DFT results

Compound  Symmetry  Case  Theory  Remark  Result  experimental value
Y-Co compound YCo3  #63  -  r2SCAN  -  V/N 14.7 Å^3/atom  YCo3 (R-3m): volume 14.77 Å³/atom (diffraction)
Cd2Si2SbAs3  #5  -  strained cells' levels (r²SCAN, without spin-orbit coupling)  -  electron deformation potential 5.5 eV  -
magnesium aluminum chromium sulfide (MgAlCrS4)  #62  -  r2SCAN  -  shear elastic modulus 39 GPa; Young's modulus E 98 GPa  -
AlYTeO6  #163  -  HSE06  -  calculated bandgap 5.64 eV  -
Al2AgAsSe2  #119  -  HSE06  -  calculated bandgap 1.89 eV  -
Ti2CSb  P63/mmc  -  r2SCAN  -  ΔHf -0.77 eV per atom  -
MnSi2O6  P42/mnm  (210) surface  r²SCAN+U  may be polar  γ_surf 1.43 J/m²  -
lanthanum palladium oxide (LaPd2O4)  #88  spin-unpolarized  r2SCAN  -  crystallographic density Dx 7.61 g/cc; atomisation energy per atom 5.12 eV per atom; D(EF) 0.735 per eV per atom  -
La-Au-In compound LaAu4In  #216  -  r2SCAN  -  V/N 21.2 Å^3/atom  -
rubidium tin antimonide (RbSn2Sb2)  #12  -  r²SCAN+rVV10  -  energy width of the hyperbolic regime 0.38 eV; chroma C* 8; L* value 71; a* (+ red, − green) 5; yellowness (b*) -6; minimum plasma energy over polarizations 0.83 eV  -
barium gold oxide (Ba4Au2O7)  #14  -  AMSET without the carriers' screening of phonons (r²SCAN's bands fitted to HSE06's, with spin-orbit coupling)  -  relative contribution of polar optical phonons to hole scattering in the pure crystal at 600 K 100 %; ratio of the maximum p-type power factor along the best axis to the worst-axis power factor at the same carrier concentration (AMSET, 600 K) 20.0; maximum p-type power factor along the best axis at 600 K from AMSET 1.7 μW/(cm K²); p-type conductivity at p = 10¹⁹ cm⁻³ and 600 K (AMSET) 0.00 S/cm; μh (p = 10¹⁹ cm⁻³, 600 K, AMSET) 0.0 cm²/(V s)  -
3R-ZrCl2  R3m  -  strained cells' stresses (r²SCAN+rVV10)  -  longitudinal modulus used as AMSET input 74 GPa  -
CaGeO3 perovskite  #62  -  r2SCAN  -  lattice thermal conductivity along the a axis at 300 K from the Boltzmann transport equation with r2SCAN 8.83 W m⁻¹ K⁻¹; b-axis κl at T = 300 K obtained by solving the BTE with the r²SCAN functional 9.25 W m⁻¹ K⁻¹; r2SCAN BTE lattice thermal conductivity along c at 300 K 8.36 W m⁻¹ K⁻¹; mean free path above which phonons carry half of the heat at 300 K (Boltzmann transport, r²SCAN) 31.4 nm; direction-averaged phonon thermal conductivity of the isotopically pure crystal at 300 K from the Boltzmann transport equation with r2SCAN 8.91 W m⁻¹ K⁻¹; 4ph scattering rate Γ_4ph normalised by the total rate for heat-carrying modes at 300 K (BTE with r2SCAN force constants) 6.9 %  -
rhombohedral AlLaO3  -  temperature: 300  HSE06  -  κL,c (300 K, BTE, HSE06) 10.72 W m⁻¹ K⁻¹  thermal conductivity 9 W/(m K) (295 K)
Zr-Cd-Pb compound Zr5CdPb3  #193  -  r2SCAN  -  ΔHf -0.36 eV per atom  -
Y-Pt-Cu compound Y4PtCu3  #25  -  r2SCAN  -  ΔHf -0.54 eV per atom  -